hexagonal BP [P6_3/mmc, hexagonal], isolated sheet, 2 monolayers by vdW-DF-cx => ionization energy 5.30 eV
NaNbO3 [R3c], (11-20) surface, 8.2 Å film by DFT (LDA) => ionization energy 6.97 eV
rhombohedral CdHgSTe(11-20) slab [R3m, rhombohedral], 8.7-Å-thick slab by DFT-PBEsol => ionization energy 5.38 eV
Sb3In2GaSe6Te3, isolated sheet by DFT (LDA) (remark: doubtful) => ionization energy 4.82 eV
rhombohedral MgZnTe2(11-20) slab [R3m, rhombohedral], 8.8-Å-thick slab by DFT (LDA) => ionization energy 5.70 eV
zinc-blende GaP [F-43m], (110) surface, 3.8 Å film by DFT-PBEsol => ionization energy 5.57 eV; vs observed: ionisation energy 6.01 eV ((110) face)
YSc2InN4 [I4/mmm], (100) surface, 11.6 Å film by DFT-HSE06 => ionization energy 4.30 eV
rutile HfO2(110) slab [P4_2/mnm, tetragonal], 6.9-Å-thick slab by DFT-r2SCAN => ionization energy 7.79 eV
Sn2SO, isolated sheet by r²SCAN+rVV10 (remark: doubtful) => ionization energy 5.38 eV
orthorhombic HfSnO4(100) slab [Cmmm, orthorhombic], 6.8-Å-thick slab by DFT-PBEsol => ionization energy 7.78 eV
CuPt-ordered Ga2PAs(11-20) slab, 8.0-Å-thick slab by DFT (LDA) => ionization energy 5.30 eV
orthorhombic BaCl2(010) slab [Pnma, orthorhombic], 7.0-Å-thick slab by rSCAN => ionization energy 7.43 eV
orthorhombic SnGe(100) slab [Pmna, orthorhombic], 8.6-Å-thick slab passivated with hydrogen by DFT-r2SCAN => ionization energy 4.60 eV
YZnPO [R-3m], (11-20) surface, 9.6 Å film by DFT-PBE => ionization energy 3.89 eV
rhombohedral In2PSb(11-20) slab [R3m, rhombohedral], 6.6-Å-thick slab by DFT-PBEsol => ionization energy 4.87 eV
trigonal Mg2CdZn3O6(10-10) slab [P31m, trigonal], 5.0-Å-thick slab by DFT-PBEsol => ionization energy 5.81 eV
ZrGeO4 [I41/a], (001) surface, 10.5 Å film by DFT-r2SCAN => ionization energy 7.90 eV
trigonal Al5GaN6(10-10) slab [P31m, trigonal], 14.1-Å-thick slab by DFT (LDA) => ionization energy 6.10 eV
rock-salt MgS [Fm-3m], (001) surface, 7.8 Å film by BLYP => ionization energy 5.14 eV
AlAs, film, in (10-10) orientation,, ~14 Å thick by DFT-PBEsol => ionization energy 5.35 eV
monoclinic In3Ga2AlP6(100) slab [C2, monoclinic], 6.0-Å-thick slab by DFT-r2SCAN => ionization energy 5.67 eV
KNa2AuO2 [Pnnm], (001) surface, 4.0 Å film by HSE06@PBE => ionization energy 3.36 eV
monoclinic Li4Cl3Br(010) slab [C2/m, monoclinic], 9.1-Å-thick slab by DFT-PBEsol => ionization energy 6.40 eV
orthorhombic Ta2Se5 [Pmmn, orthorhombic], isolated sheet, 1 monolayer by HSE06@PBE => ionization energy 6.55 eV
BiSb3O4Br4, Sn substitutional on Sb (Sn(Sb)) (site 2 of 2) in a sheet, 1/6 substitution by DFT-r2SCAN (remark: doubtful) => ionization energy 6.24 eV
monoclinic Mg2CdHg2S2Te3(010) slab [Cm, monoclinic], 6.5-Å-thick slab by DFT (LDA) => ionization energy 5.70 eV
wurtzite GaN [P63mc], (10-10) surface, 11.2 Å film by PW91 => ionization energy 5.76 eV; vs observed: GaN (P63mc): ionisation energy 7.5 eV (p-type; sum of electron affinity and band gap)
hexagonal BN [P-6m2, hexagonal], isolated sheet, 3 monolayers by DFT (LDA) => ionization energy 6.05 eV
low cristobalite (SiO2), (001) face, 5.2-Å-thick slab by DFT (LDA) => ionization energy 7.87 eV; vs observed: SiO2 (amorphous): ionisation energy 9.4 eV
chalcopyrite CuGaSe2(110) slab, 7.9-Å-thick slab by DFT-PBEsol => ionization energy 5.16 eV
Na2HCl, film, in (11-20) orientation,, roughly 7 Å in thickness, corresponding to a {110} face of the cubic parent by DFT (LDA) => ionization energy 4.99 eV
Nb4As3P [Cm], (010) surface, 3.4 Å film by DFT-r2SCAN => ionization energy 4.89 eV